First-principles data

CsCl-type CsI by PET-OMat-S (machine-learned potential) (remark: without LO-TO splitting) -> top optical phonon 45 cm⁻¹ [observed: highest zone-centre phonon 63.7 cm⁻¹ (give or take 1.7)]
ScY2LaO6 in P3m1, No. 156 by GW (G0W0 from PBEsol) -> calculated band gap 5.57 eV
InScYN3 in I4mm, No. 107 by MACE-MPA-0 (machine-learned potential) (remark: without LO-TO splitting) -> top optical phonon 563 cm⁻¹
GeBiSbTe4, freestanding sheet, uniaxial strain of +4% in the sheet plane, transverse to the shortest primitive vector by DFT-LDA -> calculated smallest direct gap 0.744 eV
Al3As2Sb in P3m1, +3% shear strain between [11-20] and [1-100] by DFT (PBE) -> calculated band gap 0.58 eV
TaFeSr2O6 in P4/mmm, No. 123 by LAK -> net moment 0.49 μB per atom
ZnCa2N2 in I4/mmm, No. 139, ε_[110] = -2.4%, uniaxial by DFT (PBE) (remark: doubtful) -> static permittivity 15.9
NbScO4 in P-4m2, No. 115, 20 GPa by PBE0 -> calculated band gap 3.99 eV [observed: NbScO4 (monoclinic wolframite-type, P2/c) at ambient pressure: band gap 4.8 eV (powder, UV-vis diffuse reflectance)]